Simulation summary

1. ordered K<sub>0.4</sub>Li<sub>0.6</sub>I [C2/m]: HSE06 calculated E<sub>g</sub> 4.91 eV
2. Na2AcLuTe4 [P2/m]: r²SCAN hole effective mass (harmonic mean over directions) 0.429 mₑ
3. BiInK<sub>2</sub>IBr<sub>5</sub> [P1]: GGA-PBEsol hole effective mass (harmonic mean over directions) 0.259 mₑ, VRH shear modulus G 4.57 GPa, Young's modulus E in the Hill approximation 12.47 GPa, max. Γ phonon freq. (computed cell) 142.9 cm-1, enthalpy of mixing ΔH<sub>mix</sub> from the R3 end members K<sub>2</sub>InBiBr<sub>6</sub> and K<sub>2</sub>InBiI<sub>6</sub> 0.849 meV per atom, Poisson's ratio ν<sub>H</sub> in the Hill approximation 0.364
4. rutile GeO2 [P42/mnm], +0.8% uniaxial strain along [110]: PET-OMAD-S+D3(BJ) (machine-learned potential) V/N 9.4 Å3/atom [observed: unstrained GeO2 (P42/mnm): volume 9.23 Å³/atom (diffraction)]